Calculated properties

* Ti2PoO6 in C2/c: r2SCANh (remark: without LO-TO splitting) highest optical phonon frequency at Γ 825 cm⁻¹
* RbNbO₃ in #160: r²SCAN (remark: without LO-TO splitting) highest optical phonon frequency at Γ 609 cm⁻¹
* Al₂WO₆ in #192: r2SCAN0 (remark: without LO-TO splitting) highest optical phonon frequency at Γ 1006 cm⁻¹
* YTiRuO₆ in #14: r²SCAN (remark: without LO-TO splitting) highest optical phonon frequency at Γ 802 cm⁻¹
* BaTiO(BO3)F in P63: r²SCAN (remark: without LO-TO splitting) highest optical phonon frequency at Γ 1254 cm⁻¹
* BaYHfN₃ in #15: HSEsol (remark: without LO-TO splitting) highest optical phonon frequency at Γ 749 cm⁻¹
* Li₂Ag₃ReO₆ in #12: HSE06 (remark: without LO-TO splitting) highest optical phonon frequency at Γ 857 cm⁻¹
* ScNb₃O₆ in #189: HSE06 (remark: without LO-TO splitting) highest optical phonon frequency at Γ 681 cm⁻¹
* Li2Ti3Pt2AuIn3 in I-4m2: HSEsol (remark: without LO-TO splitting) highest optical phonon frequency at Γ 412 cm⁻¹
* MgAl2Te4 in I-4: HSEsol (remark: without LO-TO splitting) highest optical phonon frequency at Γ 339 cm⁻¹
* Hf₃TiO₈ in #215: GGA-PBEsol (remark: without LO-TO splitting) highest optical phonon frequency at Γ 730 cm⁻¹
* LiMgNbO₄ in #74: r2SCANh (remark: without LO-TO splitting) highest optical phonon frequency at Γ 735 cm⁻¹
* K₂CdGeSe₄ in #121: r2SCANh (remark: without LO-TO splitting) highest optical phonon frequency at Γ 279 cm⁻¹
* Rb₇BaHfNb₇O₂₄ in #160: r²SCAN (remark: without LO-TO splitting) highest optical phonon frequency at Γ 864 cm⁻¹
* rhombohedral LaGaO₃ in #167: r2SCANh (remark: without LO-TO splitting) highest optical phonon frequency at Γ 734 cm⁻¹
* Zn₂SiO₄ phase II: r²SCAN (remark: without LO-TO splitting) highest optical phonon frequency at Γ 926 cm⁻¹
* HfTiO4 in I41/a: r²SCAN (remark: without LO-TO splitting) highest optical phonon frequency at Γ 788 cm⁻¹
* Zn₁₀Si₉As₁₂P₄Te₄ in #82: r2SCANh (remark: without LO-TO splitting) highest optical phonon frequency at Γ 474 cm⁻¹
* Rb₄Re₂O₉ in #1: r2SCAN0 (remark: without LO-TO splitting) highest optical phonon frequency at Γ 978 cm⁻¹
* CdAlSiAs₃ in #9: HSEsol (remark: without LO-TO splitting) highest optical phonon frequency at Γ 418 cm⁻¹
* wurtzite CdSe in #186: HSEsol (remark: without LO-TO splitting) highest optical phonon frequency at Γ 191 cm⁻¹
* LiAg₂SbSeS₃ in #31: r²SCAN (remark: without LO-TO splitting) highest optical phonon frequency at Γ 356 cm⁻¹
* Cu2Ge3O8 in C2/m: r2SCAN+U (remark: without LO-TO splitting) highest optical phonon frequency at Γ 743 cm⁻¹
* chalcopyrite CuBSe₂: HSE06 (remark: without LO-TO splitting) highest optical phonon frequency at Γ 610 cm⁻¹
* BaSbF₅ in #129: r2SCAN+rVV10 (remark: without LO-TO splitting) highest optical phonon frequency at Γ 474 cm⁻¹
* AgNbO₃ in #161: HSE06 (remark: without LO-TO splitting) highest optical phonon frequency at Γ 919 cm⁻¹
* B₂P₂O₇F₂ in #143: r²SCAN (remark: without LO-TO splitting) highest optical phonon frequency at Γ 1260 cm⁻¹
* rhombohedral perovskite KNbO₃: r²SCAN (remark: without LO-TO splitting) highest optical phonon frequency at Γ 590 cm⁻¹ [measured: highest zone-centre phonon 600 cm⁻¹ (A1(TO) frequency)]
* Rb₂HfO₃ in #36: r²SCAN (remark: without LO-TO splitting) highest optical phonon frequency at Γ 798 cm⁻¹
* Na2SnGeI3Br3 in R3: r2SCAN+rVV10 (remark: without LO-TO splitting) highest optical phonon frequency at Γ 190 cm⁻¹
* NaCa₂BiTi₄O₁₂ in #6: r2SCANh (remark: without LO-TO splitting) highest optical phonon frequency at Γ 856 cm⁻¹
* double perovskite Sr₂AlTaO₆ in #225: PBE0 (remark: without LO-TO splitting) highest optical phonon frequency at Γ 880 cm⁻¹